1. K$_{2}$TlScCl$_{6}$ (P4/mmm, tetragonal): DFT (PBEsol) density of states within about 0.2 eV of the Fermi level 0.144 states/eV per atom
2. CuCoAl2 (P4/mmm): LDA+SOC theoretical band gap 0.00 eV
3. BaNi$_{2}$Sb$_{2}$ (I4/mmm, tetragonal): SevenNet-0 (machine-learned potential) (remark: without LO-TO splitting) highest zone-center phonon 172 cm-1
4. Co3Ga (Fm-3m): LAK density of states within about 0.2 eV of the Fermi level 0.819 states/eV per atom, mean Fermi velocity 3.054 10⁵ m/s, spin polarisation near the Fermi level -66.53 %, largest spin moment on one atom 2.244 μB
5. Sc$_{4}$RhAu$_{2}$Ga (R$\bar{3}$m, rhombohedral), at 1.5 GPa: PET-MAD-S 1.6 (machine-learned potential) volume 18.3 Å³/atom
6. infinite-layer CaCuO$_{2}$: DFT (PBEsol) volume 11.5 Å³/atom
7. TaPt$_{7}$ (C2/m, monoclinic): DFT (PBEsol) formation energy -0.42 eV/atom
8. SrCuMnGe2 (I-4m2), +1% uniaxial strain along [001]: DFT (PBEsol) lattice constant a 4.196 Å, lattice constant c 10.54 Å, density 6.287 g/cm³, mean distance to the nearest neighbour 2.622 Å, shortest distance from Mn to its first shell of neighbours 2.464 Å, longest distance from Mn to its first shell of neighbours 2.464 Å
9. Mo$_{2}$WCo$_{5}$Ni$_{4}$ (Pmm2, orthorhombic): DFT (PBEsol) density 11.09 g/cm³, mean distance to the nearest neighbour 2.480 Å, lattice constant a 3.526 Å, lattice constant b 3.628 Å, lattice constant c 10.60 Å, mean distance from the Mo site to its 12 nearest neighbours 2.522 Å
10. GaAlBi$_{2}$ (Pmm2, orthorhombic): DFT (PBEsol) volume 31.9 Å³/atom
11. KInSe2 (I-42d): TM formation energy -0.90 eV/atom
12. CdCl2-type cobalt chloride: SCAN+rVV10 volume 20.5 Å³/atom [measured: volume = 21.09 Å³/atom (diffraction)]
13. Rb$_{2}$TaNbO$_{6}$ (Imm2, orthorhombic), +1.12% shear strain between [010] and [100]: hybrid DFT (HSE06) (remark: doubtful) hole mass (harmonic mean over directions) 1.602 m_e
14. Ti$_{3}$Co$_{4}$Al (P4/mmm, tetragonal): DFT (LDA) magnetic moment 0.19 μB/atom
15. NiPd$_{3}$Au$_{3}$Al (C222, orthorhombic): DFT (PBEsol) volume 14.8 Å³/atom
16. C2CuN2Se2 (C2/m), at 0.5 GPa: r2SCAN+D3(BJ) (remark: doubtful) magnetic moment 0.09 μB/atom